Simulation summary

At the PBEsol level, tetragonal Li3VO4 (trilithium vanadate) [I4/mmm] (lattice fixed to that of Li3NbO4) (remark: doubtful: the gap is so narrow that the bands may be crossed or inverted) shows a computed direct band gap of 0.137 eV. As measured, unstrained Li3VO4 (Pmn21) has an optical gap of 3.87 eV (single crystal, UV-visible transmission edge). According to r²SCAN, monoclinic AlAu3O6 [C2/m] (ε_[010] = -1%, uniaxial) has a strain energy of 0.998 meV atom⁻¹ and a stress along the uniaxial loading direction (positive for tension) of -2.395 GPa.